Calculations on Mn2ReCSn in P4/mmm ((001)-plane biaxial strain: -0.5%) with DFT-PBE yield a magnetization M of 0.5 Bohr magnetons per atom.

Calculations on RuCo3Si4 in R3 (+2% biaxial strain in the (0001) plane, other dimensions held) with DFT-PBEsol yield a density of states N(E) averaged over approximately E_F ± 0.2 eV of 0.615 states/eV per atom, a degree of spin polarisation around E_F of -45.32 %, a largest on-site spin moment of 0.270 Bohr magnetons, a strain energy per atom of 14.12 meV per atom and a mean in-plane stress σ_∥ (positive = tensile) of 9.501 GPa.

With DFT-r2SCAN, we obtain for Ti2ZrCN2 in P3m1 a density of states N(E) averaged over approximately E_F ± 0.2 eV of 0.372 states/eV per atom.

Calculations on Ge3Si5 in Cm (+1% [100] uniaxial strain) with DFT-PBEsol yield a volume per atom of 21 Å³ per atom.

Calculations on Li2Ag3 in I4/mmm (+2.4% (001) biaxial strain, out-of-plane dimension fixed) with MACE-MPA-0 (machine-learned potential) yield a strain energy per atom of 4.636 meV per atom and a mean in-plane stress σ_∥ (positive = tensile) of 1.737 GPa.

With DFT-PBE, we obtain for Mg3ZnO4 in R-3m a unit-cell parameter a of 3.025 Å, a c-axis length of 29.57 Å, a ρ of 4.301 g cm⁻³, an avg. NN distance r_NN of 2.129 Å, a min. O–1NN distance of 2.117 Å and a distance from oxygen to the furthest atom in its first coordination sphere of 2.165 Å.

With DFT-PBEsol, we obtain for Y2ScInN4 in R3m (under 8 GPa) a m_h* (harmonic average over directions) of 0.414 m_e.

Calculations on CaPbPt3O8 in R3m with revTPSS yield a m_h* (harmonic average over directions) of 1.380 m_e.

With DFT-HSE06, we obtain for Sr2FeTeO6 in I4/m a magnetization M of 0.4 Bohr magnetons per atom.

Calculations on TaSnTe4 in P2/m with PBE+D3(BJ) yield a ρ of 7.665 g cm⁻³, an avg. NN distance r_NN of 2.819 Å, a unit-cell parameter a of 6.281 Å, a cell parameter along the b axis of 3.772 Å, a c-axis length of 7.421 Å and a cell angle beta (conventional cell) of 93.42 deg.

Calculations on Zn2SeTe in P3m1 (under 8 GPa) with DFT (LDA) yield a lowest optical phonon frequency at Γ (imaginary shown as negative) of 30.63 cm⁻¹.

Calculations on orthorhombic lead zirconium oxide with DFT (LDA) (remark: doubtful: it includes the strain energy of another functional's geometry) yield an enthalpy of formation of -2.8 eV/atom.

Calculations on GeSi2N4 in Pm ((100)-plane biaxial strain: -2.4%) with HSE06@PBE yield a calculated bandgap of 5.6 eV.

With PET-MAD-S 1.6 (machine-learned potential), we obtain for 4H-elemental silver in P6_3/mmc (under +2.25% shear between [1-100] and [0001]) a strain energy per atom of 0.665 meV per atom and a shear stress τ of 0.556 GPa.

Calculations on ScInSiGeO7 in P1 ((001)-plane biaxial strain: -1.2%) with SevenNet-0 (machine-learned potential) yield a volume per atom of 13 Å³ per atom.

With DFT-PBEsol, we obtain for Pb2SSe in R-3m (remark: without LO-TO splitting) a top zone-centre optical mode of 189 cm⁻¹.

With RPBE, we obtain for Ga13Ge2 in R-3m (remark: doubtful) a density of states N(E) averaged over approximately E_F ± 0.4 eV of 0.269 states/eV per atom.

With optB88-vdW, we obtain for WOS in P-6m2 a lowest optical phonon frequency at Γ (imaginary shown as negative) of 15.55 cm⁻¹.

With DFT-PBE, we obtain for cubic gallium(III) arsenide a G_Hill of 40.63 GPa, a Hill-averaged Young's modulus of 99.61 GPa, an elastic stiffness c11 of 98.94 GPa, an elastic stiffness c12 of 41.34 GPa and an elastic stiffness c44 of 51.17 GPa. In experiments on GaAs (F-43m), the shear modulus is 46.6 GPa, the Young's modulus is 116 GPa, the C11 is 118.8 GPa (single crystal, 298 K, adiabatic), the C12 is 56.6 GPa (298 K) and the C44 is 59.4 GPa (at room temperature, on a single crystal).

With RPBE, we obtain for SiSn in P-3m1 (remark: doubtful: it includes the strain energy of another functional's geometry) an enthalpy of formation of 0.2 eV/atom.

With rev-vdW-DF2, we obtain for molybdite (molybdic oxide) (-1% [100] uniaxial strain) a calculated bandgap of 1.8 eV. Experimentally, unstrained MoO3 (Pnma) has a band gap of 2.9 eV (direct).

With DFT-PBEsol, we obtain for zinc-blende CdTe in F-43m a G_Hill of 14.03 GPa, a Hill-averaged Young's modulus of 37.83 GPa, an elastic stiffness c11 of 52.74 GPa, an elastic stiffness c12 of 35.75 GPa and an elastic stiffness c44 of 19.65 GPa. As measured, CdTe (F-43m) has a shear modulus of 14.2 GPa, a Young's modulus of 38.4 GPa, a C11 of 53.51 GPa (zincblende, 298 K), a C12 of 36.5 GPa (zinc blende) and a C44 of 19.94 GPa (zincblende, 298 K).

With DFT-PBE, we obtain for Ba2BiNbO6 in P4/mmm an enthalpy of formation of -2.3 eV/atom.

With HSE06@PBE, we obtain for Pb2CaMoO6 in Fm-3m a calculated minimum direct energy gap of 3.536 eV.

With DFT-PBEsol, we obtain for RuNiGe2 in Pmc21 (+2.4% biaxial strain in the (001) plane) a volume per atom of 14 Å³ per atom.

Calculations on GaBP2 in R3m (+2% biaxial strain in the (0001) plane) with DFT-PBE yield a strain energy per atom of 8.799 meV per atom and a mean in-plane stress σ_∥ (positive = tensile) of 4.264 GPa.

Calculations on ScAg2 in I4/mmm with DFT-r2SCAN yield a density of states N(E) averaged over approximately E_F ± 0.2 eV of 0.357 states/eV per atom and an average Fermi velocity of 5.625 10⁵ m/s.

Calculations on MgAl2ZrO6 in P4/mmm with DFT-PBEsol yield a bulk modulus K of 212 GPa.

With DFT-r2SCAN, we obtain for ZrN in P63/mmc (+0.5% uniaxial strain along [0001]) a density of states N(E) averaged over approximately E_F ± 0.2 eV of 0.270 states/eV per atom, a strain energy per atom of 0.510 meV per atom and a longitudinal stress in uniaxial tension (+) or compression (−) of 2.600 GPa.

Calculations on tetragonal potassium hexabromostannate(IV) (+1% [100] uniaxial strain) with HSE06@PBE yield a calculated minimum direct energy gap of 2.565 eV.

Calculations on rhenium ditelluride (ReTe2) in P6_3/mmc with DFT (LDA) yield an enthalpy of formation of 0.2 eV/atom.

Calculations on boron nitride (BN) in F-43m with PET-OMat-S+D3(BJ) (machine-learned potential) yield a volume per atom of 6 Å³ per atom. As measured, it has a volume of 5.91 Å³/atom (diffraction).